First-principles data

compound; space group; case; lab value; theory; remark; top optical phonon [cm-1]
Ba3NiO4; R-3c; -2.4% uniaxial strain along [11-20]; -; DFT-PBEsol; without LO-TO splitting; 618
In6P4SbAs; Cm; -; -; SevenNet-0 (machine-learned potential); without LO-TO splitting; 304
CuGa3As2Te2; P-4m2; -; -; DFT-r2SCAN; without LO-TO splitting; 258
Hf2Mo intermetallic; Cmcm; uniaxially strained by +2% along [010]; -; MACE-MPA-0 (machine-learned potential); without LO-TO splitting; 147
indium gallium aluminum arsenide (In2GaAl3As6); C222; -; -; DFT-r2SCAN; without LO-TO splitting; 361
ZrWSSe3; P3m1; -; -; GFN1-xTB (tight binding); "doubtful: it relaxed to a cell whose proportions differ from the given one's by over 8%; without LO-TO splitting"; 337
In5AlSb3As3; P3m1; -; -; DFT-r2SCAN; without LO-TO splitting; 345
ZrFe4Au intermetallic; F-43m; -; -; MACE-MPA-0 (machine-learned potential); without LO-TO splitting; 220
ZrMoZn4 intermetallic; F-43m; (111) in-plane biaxial strain of +0.5%; -; PET-OMat-S (machine-learned potential); without LO-TO splitting; 308
zirconium palladium nickel germanide (ZrPdNiGe); F-43m; -; -; DFT-HSE06; without LO-TO splitting; 191
full-Heusler LuPd2Sn; -; +0.75% shear deformation between [001] and [110]; -; MACE-MPA-0 (machine-learned potential); without LO-TO splitting; 136
CaTaIr2Al intermetallic; I-4m2; -; -; PET-OMat-S (machine-learned potential); without LO-TO splitting; 315
NaCl-type strontium oxide; -; (001) in-plane biaxial strain of +1.6%; unstrained SrO (Fm-3m): highest zone-centre phonon 227 cm⁻¹ (infrared dielectric response); DFT-r2SCAN; without LO-TO splitting; 237
ordered Mg0.75Zn0.25Te; P-43m; -; -; DFT-r2SCAN; without LO-TO splitting; 275
RuCuAl2 intermetallic; Fm-3m; -; -; optB88-vdW; without LO-TO splitting; 318
ordered Ba0.5Sr0.5Te; R-3m; uniaxially strained by -1.5% along [11-20]; -; DFT-HSE06; without LO-TO splitting; 134